| Crystal | Space group | Functional | V/N [Å³ per atom] | lab value |
|---|---|---|---|---|
| ZrAs (zirconium monoarsenide) | Fm-3m | r2SCAN+rVV10 | 20.2 | ZrAs (P63/mmc): volume = 20.16 Å³/atom (diffraction) |
| AlLi3Se3 | P1 | r2SCAN+rVV10 | 20.7 | - |
| ZnBe3Po2Te2 | Pm | r2SCAN+rVV10 | 25.1 | - |
| rhombohedral lanthanum nickel manganite | - | r2SCAN+U | 11.6 | - |
| Tl8Si3Te3Se7 | P1 | HSE06+D3 | 29.6 | - |
| CuNi5Mg2B | P4/mmm | r2SCAN meta-GGA | 11.3 | - |
| Mg2Th | Fd-3m | r2SCAN meta-GGA | 26.0 | volume = 26.23 Å³/atom (diffraction) |
| fluorite-type rhodium dihydride | - | r2SCAN+rVV10 | 6.7 | - |